Formula, Symmetry, lab value, Method, Cell volume per atom [Å³/atom]
orthorhombic La2CoO4, "Cmce, No. 64", volume 13.50 Å³/atom (diffraction), r2SCAN+U, 13.9
Ti3GeC, "Cmcm, No. 63", -, DFT-r2SCAN, 13.8
Zr3TaC4, Pm-3m, -, DFT-r2SCAN, 12.5
Na3SbO4 (sodium orthoantimonate), "P2/c, No. 13", volume 12.21 Å³/atom (diffraction), DFT-r2SCAN, 12.1
Ir4ZnAl3, Pmmm, -, DFT-r2SCAN, 13.4
NaCrF4, "P21/c, No. 14", volume 12.66 Å³/atom (diffraction), r2SCAN+U, 12.4
Hf2SnC MAX phase, P63/mmc, -, DFT-r2SCAN, 17.3
SnGeSe2, "Pmc21, No. 26", -, r2SCAN+rVV10, 25.3
Hg2Cd2ZnSe5, "C2, No. 5", -, r2SCAN+rVV10, 27.3
CaCoNiSi2, "I-4m2, No. 119", -, DFT-r2SCAN, 15.1
CdAsP, "I212121, No. 24", -, r2SCAN+rVV10, 23.4
FeUO4 (iron uranate), "Pca21, No. 29", FeUO4 (Pbcn): volume 12.42 Å³/atom (diffraction), r2SCAN+U, 12.7
Ag6Ga5, "Cm, No. 8", -, DFT-r2SCAN, 17.2
Na2TaH6, P-62m, -, DFT-r2SCAN, 9.3
RbAg3Te2, "C2/m, No. 12", volume 28.47 Å³/atom (diffraction), DFT-r2SCAN, 29.0
NaPd3H2, P4/mmm, -, DFT-r2SCAN, 11.3